First-principles data

[spin-polarised G₀W₀@HSE06 (with r2SCAN+U's spin-orbit coupling added)] B1 Cr1 F5 (C2/c, no. 15): exchange splitting of the conduction band minimum from G0W0 on top of HSE06 including spin-orbit coupling = 0.57 eV, G0W0(HSE06) quasiparticle gap including SOC = 7.49 eV, HSE06+G0W0+SOC energy of the lowest empty d level relative to the conduction band minimum = 0.00 eV
[DFT-r2SCAN] Y2SiTe (I41/amd): mass density = 5.03 g/cm3, energy above the convex hull of competing phases = 61 meV per atom, cohesive energy of the solid = 5.04 eV/atom, total density of states (TDOS) at E_F = 0.12 per eV per atom
[r2SCAN+U] Fe2 Ge3 O8 (C2/m, no. 12): total magnetic moment per atom = 0.00 μ_B/atom
[DFT-HSE06] CdPtTeO6 (P-31c): calculated band gap E_g = 3.30 eV
[DFT-HSE06] In3 Ru1 (P4₂/mnm, no. 136): calculated minimum vertical gap between the valence and conduction bands = 1.09 eV, calculated energy gap including spin-orbit interaction = 0.56 eV
[DFT-r2SCAN] B1 K2 Li1 O3 (C2, no. 5): mean atomic volume = 13.5 Å3/atom; vs experiment: volume = 13.66 Å³/atom (diffraction)
[DFT-r2SCAN] Au3 Ga4 Sr1 (P4/mmm, no. 123): mean atomic volume = 20.6 Å3/atom
[DFT-HSE06] Ba1 Pd1 S2 (Cmcm, no. 63): calculated minimum vertical gap between the valence and conduction bands = 1.50 eV, calculated energy gap including spin-orbit interaction = 1.49 eV, mass density = 4.93 g/cm3, energy above the convex hull of competing phases = -4 meV per atom
[r2SCAN+rVV10] Ba5 Bi2 S6 Te2 (P3̄m1, no. 164): G-modulus = 22 GPa, Young's modulus = 55 GPa
[DFT-r2SCAN] TaPt3 (Pmmn): mass density = 20.40 g/cm3, energy above the convex hull of competing phases = -73 meV per atom, cohesive energy of the solid = 7.01 eV/atom, total density of states (TDOS) at E_F = 0.50 per eV per atom
[DFT-r2SCAN] Pd1 Ti2 V1 (P4/mmm, no. 123): total magnetic moment per atom = 0.00 μ_B/atom
[DFT-r2SCAN] cadmium oxyorthosilicate (Cd₃SiO₅) (P4/nmm, no. 129): mean atomic volume = 12.9 Å3/atom
[DFT-r2SCAN] Co4 Ga1 Sn3 (R3, no. 146): G-modulus = 62 GPa, Young's modulus = 162 GPa
[r2SCAN+U] Ca1 Cr1 La1 O6 V1 (Pc, no. 7): maximum magnetic moment on an individual atom = 2.32 μB, net magnetization = 0.00 T
[DFT-r2SCAN] hercynite (ferrous aluminate): total magnetic moment per atom = 0.00 μ_B/atom
[DFT-r2SCAN] Ga2 Mn1 (P4/mmm, no. 123), spin-restricted: mass density = 7.56 g/cm3, cohesive energy of the solid = 2.80 eV/atom, total density of states (TDOS) at E_F = 1.026 per eV per atom
[DFT-r2SCAN] B10 Cu1 Th2 (Pbam, no. 55): total magnetic moment per atom = 0.00 μ_B/atom
[DFT-r2SCAN] La4 Mo2 O11 (P4₂/n, no. 86): G-modulus = 59 GPa, Young's modulus = 154 GPa
[r2SCAN+rVV10] AgIn2AsTe2 (I-4m2): mass density = 5.85 g/cm3, energy above the convex hull of competing phases = 12 meV per atom, cohesive energy of the solid = 3.08 eV/atom
[r2SCAN+U] Cu3 Gd1 O7 Sr2 (Pmmm, no. 47): mass density = 6.41 g/cm3, energy above the convex hull of competing phases = 34 meV per atom, total density of states (TDOS) at E_F = 0.18 per eV per atom
[DFT-r2SCAN] Nb1 Sn1 Zr1 (I4/mmm, no. 139): formation enthalpy = -0.47 eV/atom
[r2SCAN+rVV10] SrPdSn3 (I4mm): G-modulus = 21 GPa, Young's modulus = 57 GPa
[DFT-r2SCAN] Ge3 Pr3 Rh2 (Cmcm, no. 63), spin-restricted: mean atomic volume = 22.2 Å3/atom
[DFT-r2SCAN] cubic antiperovskite Mg₃AsN: mass density = 3.62 g/cm3, energy above the convex hull of competing phases = -35 meV per atom, cohesive energy of the solid = 3.45 eV/atom
[DFT-r2SCAN] Ga1 N1 Sr2 (Cmcm, no. 63): K_0 = 40 GPa
[DFT-r2SCAN] B4 Co4 Sr1 (110) (P4₂/n, no. 86): E_surf = 1.74 J m⁻²
[DD-r2SCANH with spin-orbit coupling] chalcopyrite magnesium silicon arsenide (I4̄2d, no. 122): calculated band gap E_g = 1.96 eV; vs experiment: band gap = 1.83 eV
[r2SCAN+DMFT at 600 K with a fixed double counting, paramagnetic] Co1 Mg1 Zn1 (Imma, no. 74): DMFT gap in the paramagnetic phase = 0.0 eV, largest screened local moment along one axis from paramagnetic DMFT = 0.60 μB
[DFT-r2SCAN] Cr3 S5 Tl1 (C2/m, no. 12): formation enthalpy = -0.99 eV/atom
[DFT-r2SCAN] Au4 Sc3 Zn2 (131) (Amm2, no. 38): E_surf = 1.18 J m⁻²
[a photovoltaic cell's simulation (drift-diffusion, with G0W0's gap and AMSET on r2SCAN's bands)] Hg1 Mg1 S2 (Pmn2₁, no. 31), light: 450, lifetime: 1, gap: G0W0, bands: semilocal: PCE under a 450 nm laser = 51.9 %, open-circuit voltage (V_OC) at a laser wavelength of 450 nm = 1.68 V, J_sc/P_in (450 nm laser) = 360 mA/W, PV cell fill factor under monochromatic laser light at 450 nm = 86 %
[DFT-r2SCAN] Zr5AlSn3 (P63/mcm), (11-20) surface: E_surf = 1.66 J m⁻²